formula & symmetry & case & theory & remark & result & observed \\
\hline
post-perovskite GeMgO3 & Cmcm & point defect Nb(Mg), 1 of 6 replaced & DD-r²SCANH & doubtful: the moment doesn't fit the electron count, so bands are partly filled on this k-mesh & calculated largest spacing between adjacent energy levels near the Fermi level 3.179 eV; calculated E_LUMO − E_HOMO 0.000 eV; cell spin magnetic moment 1.498 μ_B; maximum site-projected spin moment 1.483 μ_B & undoped GeMgO3 (Pbca): optical gap = 5.68 eV (polycrystal, 295 K, diffuse reflectance) \\
AlAs3Ga5Sb3 & Cm & neutral point defect V(Ga) (site 4 of 5), 36-site supercell & DFT-HSE06 & - & calculated largest spacing between adjacent energy levels near the Fermi level 0.783 eV; calculated E_LUMO − E_HOMO 0.000 eV & - \\
CsMg4Bi3 & P4/mmm & neutral Cs vacancy, 32-atom cell & r²SCAN+rVV10 & - & calculated largest spacing between adjacent energy levels near the Fermi level 0.968 eV; calculated E_LUMO − E_HOMO 0.000 eV & - \\
K4ZnAsP & R3m & Rb substituting for K (next to 3 As, 6 K and 1 P), 1 in 16 & DFT-PBEsol & - & calculated largest spacing between adjacent energy levels near the Fermi level 0.868 eV; calculated E_LUMO − E_HOMO 0.868 eV & - \\
Cd3S4Se2Zn3 & P-4m2 & - & DD-r²SCANH & - & calculated largest spacing between adjacent energy levels near the Fermi level 2.638 eV; calculated E_LUMO − E_HOMO 2.638 eV & - \\
GeNa2O3 & Cm & neutral point defect O(i), 36-site supercell & GW (G₀W₀@PBEsol) & - & calculated largest spacing between adjacent energy levels near the Fermi level 4.841 eV; calculated E_LUMO − E_HOMO 4.841 eV & - \\
monoclinic fergusonite LuNbO4 & - & point defect Na(Nb), 1 of 4 replaced & DFT-HSE06 & - & calculated largest spacing between adjacent energy levels near the Fermi level 2.760 eV; calculated E_LUMO − E_HOMO 2.760 eV; cell spin magnetic moment 4 μ_B; maximum site-projected spin moment 0.838 μ_B & - \\
Fe2O7P2 & C2/m & - & MVS & - & calculated largest spacing between adjacent energy levels near the Fermi level 1.863 eV; calculated E_LUMO − E_HOMO 0.348 eV & - \\
zircon-type O4SiZr & - & point defect Au(Zr), 1 of 6 replaced & revM11 & doubtful: the run may have ended in a false, metastable or unconverged electronic or spin state & calculated largest spacing between adjacent energy levels near the Fermi level 4.140 eV; calculated E_LUMO − E_HOMO 0.000 eV; cell spin magnetic moment 0.500 μ_B; maximum site-projected spin moment 0.276 μ_B & undoped O4SiZr (I41/amd): band gap = 7.1 eV (estimate from synchrotron-excited luminescence spectra) \\
Cu2S3Si & Cmc21 & point defect Ga(Cu), 1 of 12 replaced & MN12-SX & - & calculated largest spacing between adjacent energy levels near the Fermi level 1.811 eV; calculated E_LUMO − E_HOMO 1.811 eV & undoped Cu2S3Si (phase not stated): band gap = 2.56 eV \\
MgSn5Te6 & C2/m & - & DFT-HSE06 & - & calculated largest spacing between adjacent energy levels near the Fermi level 0.458 eV; calculated E_LUMO − E_HOMO 0.458 eV & - \\
delafossite CuO2Sc & R-3m & - & DFT-HSE06 & - & calculated largest spacing between adjacent energy levels near the Fermi level 3.631 eV; calculated E_LUMO − E_HOMO 3.631 eV & optical gap = 3.88 eV (3-layer polytype, powder, UV-vis absorption spectra) \\
cubic InN & - & point defect Ga(In), 1 of 16 replaced & DFT-HSE06 & - & calculated largest spacing between adjacent energy levels near the Fermi level 0.591 eV; calculated E_LUMO − E_HOMO 0.591 eV & undoped InN (zincblende, F-43m): band gap = 0.61 eV (direct) \\
beta-CCuNS & R3m & point defect Al(Cu), 1 of 8 replaced & GW (G₀W₀@r²SCAN) & - & calculated largest spacing between adjacent energy levels near the Fermi level 1.495 eV; calculated E_LUMO − E_HOMO 1.495 eV & undoped CCuNS (beta, hexagonal (rhombohedral), R3m): band gap = 3.6 eV (powder, UV-visible absorption) \\
Cr3Mn3O8 & C2/m & - & DFT-r2SCAN & not the ground state & calculated largest spacing between adjacent energy levels near the Fermi level 0.366 eV; calculated E_LUMO − E_HOMO 0.366 eV & - \\
SnSb2Te4 & R-3m & I substituting for Te (3-fold site), 1 in 16 & DFT-HSE06 & - & calculated largest spacing between adjacent energy levels near the Fermi level 0.563 eV; calculated E_LUMO − E_HOMO 0.000 eV & - \\
RbScCr2O8 & C2/m & neutral Li interstitial, 36-atom cell & evGW@r²SCAN & doubtful & calculated largest spacing between adjacent energy levels near the Fermi level 3.531 eV & - \\
Ga2SnTe & I-42d & - & DFT-HSE06 & - & calculated largest spacing between adjacent energy levels near the Fermi level 0.604 eV; calculated E_LUMO − E_HOMO 0.604 eV & - \\
ScZn3GaO6 & R3m & - & DD-RSH-CAM & - & calculated largest spacing between adjacent energy levels near the Fermi level 5.005 eV; calculated E_LUMO − E_HOMO 5.005 eV & - \\
Al3As6Ga2In & R3 & point defect P(As) (site 2 of 4), 1 of 24 replaced & rev-vdW-DF2 & - & calculated largest spacing between adjacent energy levels near the Fermi level 0.753 eV; calculated E_LUMO − E_HOMO 0.753 eV & - \\
Al2O3 & Cm & neutral point defect V(O) (2-fold site), 30-site supercell & DFT-HSE06 & - & calculated largest spacing between adjacent energy levels near the Fermi level 4.908 eV; calculated E_LUMO − E_HOMO 4.908 eV & undoped Al2O3 (phase not stated): band gap = 8.8 eV (direct) \\
HfGeN2O & Cm & S substituting for N (next to 2 Ge and 1 Hf), 1 in 14 & DFT-PBEsol & - & calculated largest spacing between adjacent energy levels near the Fermi level 1.815 eV; calculated E_LUMO − E_HOMO 0.000 eV & - \\
ordered Mg0.5Cd0.5Te & Pmm2 & point defect Bi(Te) (site 6 of 6), 16.7% Bi-doped & DFT-HSE06 & doubtful & calculated largest spacing between adjacent energy levels near the Fermi level 0.295 eV; cell spin magnetic moment 0.333 μ_B; maximum site-projected spin moment 0.175 μ_B & - \\
CdO6SnW & P42nm & - & HISS & - & calculated largest spacing between adjacent energy levels near the Fermi level 4.358 eV; calculated E_LUMO − E_HOMO 4.358 eV & - \\